Experiment gives Na2S (Fm-3m) a bulk modulus of 49.4 GPa (antifluorite, isothermal, literature value used as model input).
Task: estimate the DFT (PBEsol) result for antifluorite Na2S (Fm-3m).
Answer: bulk modulus 30 GPa

Task: estimate the DFT (r2SCAN) result for α-FeSi₂ (-2.4% equibiaxial strain in (001)).
Answer: strain normal to the (001) plane 1.048 %

Q: What does DFT (LDA) give for Ga₃In₂P₃Se₃ (#25)?
A: The volume is 23.1 Å³ per atom.

Task: estimate the TM result for Ca3MgF8 (Immm).
Answer: formation energy -3.84 eV per atom

As measured, Mg2PN3 (Cmc21) has a volume of 10.87 Å³/atom (diffraction).
Q: What does PET-MAD-S 1.6 (machine-learned potential) give for Mg2PN3 (Cmc21)?
A: The volume is 10.8 Å³ per atom.

Q: What does r2SCAN-L give for CoHfNiTa (#38)?
A: The volume is 15.1 Å³ per atom.

Task: estimate the DFT (r2SCAN) result for Na₂Rh (#225) (P = 4 GPa).
Answer: lowest optical phonon at the zone centre (negative if imaginary) 183.8 cm⁻¹

Task: estimate the DFT (PBEsol) result for InKSi (#187).
Answer: formation energy -0.01 eV per atom